tetragonal WCu5PtNi [I4mm, No. 107]
functional: MACE-MPA-0 (machine-learned potential)
bulk elastic modulus: 179 GPa

cubic LiCu3TiTe4 [P-43m, No. 215], Mn dopant on a Li site, 1 in 4
functional: r2SCAN
remark: doubtful: the run may have ended in a false, metastable or unconverged electronic or spin state
largest local spin magnetic moment μ_spin: 4.236 μ_B

tetragonal CsNa2TaSe4 [I-42m, No. 121]
functional: MACE-MPA-0 (machine-learned potential)
E_f: -1.07 eV/atom

orthorhombic Mo3Ag [Cmmm, No. 65]
functional: HSE06
remark: doubtful: it includes the strain energy of another functional's geometry
E_f: 0.31 eV/atom

TaMn, thin (110)-oriented layer, about 13 Å thick, with Co for the outermost Mn
functional: HSE06
vacuum work function: 4.56 eV

trigonal Y3RuAl3Sn2 [P31m, No. 157], neutral Y vacancy defect, 27-atom cell
functional: r2SCAN
density of states within about 0.4 eV of the Fermi energy: 0.421 states/eV per atom

Pb2O3 [R-3]
functional: PET-OMAD-S (machine-learned potential)
mean atomic volume: 16.4 Å³/atom
measured: Pb2O3 (P21/c): volume 15.28 Å³/atom (diffraction)

orthorhombic ZrPd2Si2 [Cmc21, No. 36], neutral Zr vacancy defect, 30-atom cell, from the pure elements
functional: r2SCAN
formation energy E_f: 3.34 eV